Formula  Space group  Case  Functional  Remark  Result  measured
CuAu-ordered In0.5Ga0.5P  -  -  PBEsol  -  volume 22.6 Å³/atom  -
Ni3CoTi4Si4  Pm, #6  -  MACE-MPA-0 (machine-learned potential)  -  volume 13.2 Å³/atom  -
ordered Sb2Se2.5S0.5  -  nanosheet, +0.8% in-plane uniaxial strain perpendicular to the shortest lattice vector  PBEsol  -  a-axis lattice constant 3.909 Å; lattice parameter b 14.21 Å; mean nearest-neighbour distance 2.608 Å; thickness excluding van der Waals radii 6.813 Å; shortest bond length from Se to its first coordination sphere 2.617 Å; maximum first-shell Se–neighbour separation r_max 3.157 Å  -
trigonal GeSb4Te7  -  -1.6% biaxial strain parallel to (0001)  HSE06@PBE  doubtful: the step to a band edge, which was taken from another method's bands, may not hold here  calculated band gap 0.38 eV  GeSb4Te7 (amorphous): optical gap = 0.5 eV (film, optical transmission)
ordered CdTe0.5Se0.5  P-4m2, #115  -3% biaxial strain parallel to (001)  CHGNet 0.3.0 (machine-learned potential)  -  volume 32.6 Å³/atom  -
AuPdCoFe  Pmmm, #47  -  SevenNet-l3i5 (machine-learned potential)  -  Hill shear modulus 55.13 GPa; Young's modulus E in the Hill approximation 150.6 GPa; VRH Poisson's ratio 0.366; polycrystalline P-wave velocity 4.624 km/s; speed of sound (shear waves, polycrystal) 2.127 km/s; Debye temperature ΘD from the average sound velocity 294.3 K  -
VNbN2  Ama2, #40  -  vdW-DF-cx  doubtful: it includes the strain energy of another functional's geometry  formation energy -1.32 eV per atom  -
hexagonal ZnS  -  under uniaxial strain of -3.6% in the [11-20] direction, other dimensions fixed  PBEsol  -  direction-averaged hole mass mh (harmonic mean) 0.433 m0; ΔE vs. the undeformed cell 10.84 meV/atom; uniaxial stress σ (positive in tension) -4.871 GPa  unstrained ZnS (P63mc): hole mass = 1.4 m_e (along c, top)